Simulation summary

Compound	Space group	Case	expt.	Theory	Remark	Result
TiTa2VC2	Pm	-	-	DFT (r2SCAN)	-	formation energy from the elements -0.7 eV atom⁻¹
monoclinic HfSnSSe3	#8	-	-	r²SCAN+SOC	doubtful	CBM effective mass 0.41 m₀
V5Mo	P4/mmm	-	-	BLYP	-	volume per atom 14 Å3/atom
AlB2N2P	I-4m2	-	-	PET-OMat-S (machine-learned potential)	-	formation energy from the elements -0.6 eV atom⁻¹
Zr2TiCo6Sn3	Immm	-	-	BEEF-vdW	-	volume per atom 15 Å3/atom
MgCdZn3S5	R3m	+2% biaxial strain in the (0001) plane	-	DFT (r2SCAN)	-	length of lattice vector a 3.982 Å; cell length c 47.68 Å; mass density 3.751 g/cc; average distance from each atom to its closest neighbor 2.380 Å; smallest first-neighbour distance of zinc 2.335 Å; longest Zn–neighbour distance in the first coordination sphere 2.404 Å
K2BaCd2O4	C2/m	-	-	MS1	-	volume per atom 20 Å3/atom
Cd2C3	C2/m	on the lattice of Mg2C3	-	DFT (PBEsol)	-	density of states within about 0.2 eV of the Fermi energy 0.120 states/eV per atom
tetragonal Zn2AgInTe4	#121	-	-	DFT (r2SCAN)	-	mass density 5.742 g/cc; average distance from each atom to its closest neighbor 2.698 Å; length of lattice vector a 6.294 Å; cell length c 12.61 Å; Zn-site bond length averaged over the 4 nearest neighbours 2.668 Å
Cd2Hg2STe3	Pmm2	-	-	DFT (LDA)	-	volume per atom 31 Å3/atom
rhombohedral Na5LiO6	#155	-	-	r²SCAN+D3(BJ)-ATM	doubtful: the cell and its end members may not have kept one structure	mixing enthalpy with respect to P-6m2 LiO and P-6m2 NaO 67.68 meV per atom
tetragonal Cu4TeSe5	#87	-	-	TM	-	density of states within about 0.2 eV of the Fermi energy 0.493 states/eV per atom
tetragonal Ni5GeSn	#123	-	-	PET-OMat-S (machine-learned potential)	-	formation energy from the elements -0.2 eV atom⁻¹
rhombohedral KTlPb2Cl6	#146	-	-	mBEEF	-	hole eff. mass (directional harmonic avg.) 0.552 m₀
rhombohedral InGaZnO4	#160	5 GPa	-	PET-OMAD-S (machine-learned potential)	-	volume per atom 11 Å3/atom
orthorhombic BaCa3Be2N4	#38	-	-	PET-OMAD-S (machine-learned potential)	-	formation energy from the elements -0.9 eV atom⁻¹
Zn2SSe	P3m1	+0.75% uniaxial strain along [0001]	-	DFT (LDA)	-	calculated electronic band gap 1.5 eV
trigonal SiC	#156	-1.5% (11-20) biaxial strain	unstrained SiC (3-layer polytype, F-43m): highest zone-centre phonon 795 cm⁻¹ (Raman)	DFT (PBEsol)	without LO-TO splitting	highest optical phonon frequency at Γ 953 1/cm
tetragonal Ta4WCr	#123	-	-	SevenNet-0 (machine-learned potential)	-	volume per atom 17 Å3/atom
VZrSnSe6	R3	-	-	BEEF-vdW	-	volume per atom 27 Å3/atom
AcCuF6	C2/m	at 10 GPa	-	hybrid DFT (HSE06)	-	longest Ac–neighbour distance in the first coordination sphere 2.646 Å; volumetric strain -7.674 %
Ba2AuSb	Fm-3m	-	-	DFT (r2SCAN)	-	K0 35 GPa
tetragonal VGeAs	#107	-	-	DFT (r2SCAN)	-	formation energy from the elements -0.2 eV atom⁻¹
Hg4Se3Te	R3m	-2.4% biaxial strain in the (11-20) plane	-	DFT (PBEsol)	-	strain-induced change in total energy 7.624 meV per atom; average of the two in-plane principal stresses (tension taken as positive) -1.717 GPa
rhombohedral CdZnSSe	#160	-	-	Stillinger-Weber (force field)	-	volume per atom 24 Å3/atom
tetragonal Cd2SSe	#141	-1.5% (001) biaxial strain	-	HISS	-	calculated electronic band gap 1.0 eV
tetragonal TaMnRu2	#123	-	-	DFT (r2SCAN)	-	magnetic moment per atom 1.0 μB per atom
tetragonal PtNiCu6	#123	-	-	MACE-MPA-0 (machine-learned potential)	-	K0 151 GPa
monoclinic SnSi3O8	#12	-	-	PET-OMAD-S (machine-learned potential)	-	volume per atom 9 Å3/atom
tetragonal Ti2MoCu	#123	using the Ti2MoAl cell parameters	-	WC	-	density of states within about 0.2 eV of the Fermi energy 1.000 states/eV per atom; average band velocity magnitude at EF 3.134 10⁵ m/s
orthorhombic SrCu2O3	#59	[001] axis strained uniaxially by -1%	-	DFT (r2SCAN)	doubtful: the result may have an error that comes from the set-up or the analysis	lowest zone-center optical phonon frequency (negative if imaginary) 125.0 1/cm
trigonal NiAuBi2	#164	using the NiAuSn2 cell parameters	-	hybrid DFT (HSE06)	-	density of states within about 0.2 eV of the Fermi energy 0.310 states/eV per atom